- TiAgCu₄ (No. 216): PET-MAD-S 1.6 (machine-learned potential) lowest optical phonon frequency at Γ (imaginary shown as negative) 87.23 cm^-1
- ordered RbLiCdSe₁.₅S₀.₅ (No. 5): GGA-PBEsol bulk modulus B_0 25 GPa
- Mg₂Sc₂Pt₃ (No. 166): r²SCAN volume per atom 18.5 Å3/atom
- ordered Sn₀.₅Ge₀.₅S₀.₂₅Te₀.₇₅ (No. 160): TASK m_h* (harmonic average over directions) 2.696 m_0
- CsRbTe (No. 129), (001) biaxial strain, ε = +3%: r²SCAN ε_zz (z normal to the (001) plane) -2.571 %
- Ta₃Cu (No. 123): HSE volume per atom 16.6 Å3/atom
- HfMoN₂ (No. 59): LDA (VWN) average DOS within approximately ±0.2 eV of the Fermi level 0.526 states/eV per atom
- Co₂MnNiB₂ (No. 42): GGA-PBEsol E_f -0.31 eV per atom
- SnPt₂Se₆ (No. 164): rVV10 average DOS within approximately ±0.2 eV of the Fermi level 0.182 states/eV per atom, Hill-averaged shear modulus G_H 22.17 GPa, VRH Young's modulus 57.56 GPa, elastic constant C11 131.1 GPa, elastic constant C12 48.65 GPa, elastic constant C13 30.49 GPa
- BaRh₂Sn (No. 166): optB88-vdW volume per atom 25.2 Å3/atom
- CaMg₂Ag₄ (No. 139): PET-OMAD-S (machine-learned potential) Hill-averaged shear modulus G_H 24.65 GPa, VRH Young's modulus 65.08 GPa, elastic constant C11 100.8 GPa, elastic constant C12 54.18 GPa, elastic constant C13 31.54 GPa, elastic constant C33 107.7 GPa
- MgY3C (Pm-3m), on the lattice of MgY3O: GGA-PBEsol lowest optical phonon frequency at Γ (imaginary shown as negative) 93.55 cm^-1
- ZrRuSi₂ (No. 166), in the unit cell of ZrCoSi₂: MS2 calculated electronic band gap 0.00 eV
- Ga₃P₂As (No. 21): PET-OMAD-S (machine-learned potential) volume per atom 20.9 Å3/atom
- TiTaNbRh (No. 216), in the unit cell of TiTaMoRh: r²SCAN average nearest-neighbor distance ⟨d_NN⟩ 2.727 Å, mean bond length between the Nb site and its 8 nearest neighbours 2.727 Å
- hafnium diselenide (No. 14): r2SCAN+D3(BJ)-ATM lowest optical phonon frequency at Γ (imaginary shown as negative) 54.43 cm^-1
- Zr2TaN3 (Immm): GGA-PBEsol (remark: without LO-TO splitting) maximum zone-center phonon frequency (no LO-TO splitting) 550 cm^-1
- BaCaZn (No. 123): PET-MAD-S 1.6 (machine-learned potential) lowest optical phonon frequency at Γ (imaginary shown as negative) 37.97 cm^-1
- LaAsO₃ (No. 160): SevenNet-0+D3(BJ) (machine-learned potential) volume per atom 20.5 Å3/atom
- ordered Ga₀.₄Al₀.₆As (No. 160): r²SCAN volume per atom 22.8 Å3/atom
- LaNiN (No. 131): r²SCAN ρλ figure of merit for c-axis transport 36.17 10⁻¹⁶ Ω m²
- Mo₂Ga₂C (No. 194): BEEF-vdW average DOS within approximately ±0.2 eV of the Fermi level 0.435 states/eV per atom
- ordered In₀.₂Al₀.₈N (No. 166), P = 4 GPa: SCAN+rVV10 calculated electronic band gap 3.67 eV; vs measured: In0.2Al0.8N (alloy, P63mc): band gap 4.44 eV (film, in the basal plane, 300 K, spectroscopic ellipsometry)
- Si₂CGe (No. 115): GFN1-xTB (tight binding) volume per atom 16.3 Å3/atom